| Formula | Symmetry | Case | Functional | Remark | Result | measured |
|---|---|---|---|---|---|---|
| CsRbSn2Br6 | P4/mmm | - | PET-OMat-S+D3(BJ) (machine-learned potential) | - | average volume per atom 39 Å^3/atom | - |
| tetragonal Ta-Ir-Co compound TaIrCo$_{2}$ | P4/mmm | - | PBE | - | electronic DOS in a window of about ±0.2 eV centered on the Fermi energy 0.816 states/eV per atom; mean Fermi velocity ⟨v$_{F}$⟩ 3.020 10⁵ m/s | - |
| FeSe (iron(II) selenide) | - | two-dimensional (2D) nanosheet, -1% uniaxial strain along the shortest lattice vector | LDA | doubtful | electronic DOS in a window of about ±0.2 eV centered on the Fermi energy 0.664 states/eV per atom; strain energy 0.500 meV per atom; σ$_{2D}$ (uniaxial, tensile positive) -0.543 N/m | - |
| rhombohedral PbCo$_{2}$TiO$_{6}$ (lead cobalt titanium oxide) | R3 | - | PBEsol | - | formation energy -1.6 eV atom⁻¹ | - |
| orthorhombic Pb$_{2}$SbNbO$_{6}$ | Amm2 | (001) plane strained biaxially by -1.2% | PBEsol | doubtful: the gap is so narrow that the bands may be crossed or inverted | calculated smallest direct gap 0.400 eV | - |
| tetragonal SnGeTe$_{2}$ | P4/mmm | (100) plane strained biaxially by -1% | PBE | - | average volume per atom 30 Å^3/atom | - |
| NaSbV2O6 | P4mm | - | PBE+U | - | magnetization M 0.0 μB/atom | - |
| tetragonal Fe-Pt-Pd compound Fe$_{9}$PtPd$_{2}$ | P4/mmm | (001) plane strained biaxially by -0.5% | PBEsol | - | lattice strain perpendicular to the (001) planes 0.882 % | - |
| monoclinic Ga$_{4}$Al$_{2}$N$_{3}$Sb$_{3}$ | Cm | - | r²SCAN | doubtful | electronic DOS in a window of about ±0.4 eV centered on the Fermi energy 0.220 states/eV per atom | - |
| beta-tungsten monoboride | - | at 20 GPa | r²SCAN | - | average volume per atom 10 Å^3/atom | WB (I41/amd) at ambient pressure: volume 10.27 Å³/atom (diffraction) |
| trigonal Cd$_{2}$ZnS$_{3}$ (cadmium zinc sulfide) | P3m1 | - | LDA | - | average volume per atom 22 Å^3/atom | - |
| NiCo2Ag | P4/mmm | - | PET-OMat-S (machine-learned potential) | - | average volume per atom 13 Å^3/atom | - |
| monoclinic GeSi$_{2}$ | C2/m | ε$_{biax}$ = +3% in the (001) plane, all other strains zero | GFN1-xTB (tight binding) | without LO-TO splitting | maximum zone-center phonon frequency (no LO-TO splitting) 377 cm⁻¹ | - |
| low cristobalite (silicon dioxide) | - | - | PW91 | doubtful: it includes the strain energy of another functional's geometry | total energy with respect to the P6222 structure -11.08 meV per atom | - |
| Mo2S3Se | P21/m | - | optB88-vdW | doubtful | average electron effective mass 0.79 m_0 | - |
| monoclinic Y$_{6}$ScAlN$_{8}$ (yttrium scandium aluminum nitride) | C2/m | (001) plane strained biaxially by -1% | PBEsol | - | strain energy 3.321 meV per atom; average in-plane stress (tensile positive) -4.004 GPa | - |
| tetragonal Rb$_{2}$Sn$_{2}$H$_{5}$Br | P4/mmm | - | rSCAN | doubtful | electronic DOS in a window of about ±0.2 eV centered on the Fermi energy 0.056 states/eV per atom | - |
| NiMn2Se4 | Fd-3m | - | WC | doubtful | magnetization M 0.9 μB/atom | - |
| cristobalite-type boron phosphate | I-4 | (001) plane strained biaxially by +0.75% | r²SCAN | - | strain energy 0.062 meV per atom; average in-plane stress (tensile positive) 0.671 GPa | - |
| hexagonal Zr$_{6}$AlSiC$_{4}$ | P-6m2 | - | r²SCAN | doubtful: it includes the strain energy of another functional's geometry | formation energy -0.9 eV atom⁻¹ | - |
| TaSnSe4 | - | sheet, +1% biaxial strain in its plane | AM05 | - | vacuum work function 5.4 eV | - |
| Cu2O | Pn-3m | +1.5% biaxial strain in the (001) plane | PBEsol | - | average volume per atom 13 Å^3/atom | unstrained Cu2O (Pn-3m): volume 12.96 Å³/atom (diffraction) |
| cubic yttria | - | (001) plane strained biaxially by -2% | PBEsol | doubtful | hole conductivity effective mass (directional harmonic mean) 1.837 m_0 | - |
| wurtzite aluminum antimonide | - | - | LDA | - | average electron effective mass 0.15 m_0 | AlSb (zincblende, F-43m): electron mass 0.39 m_e |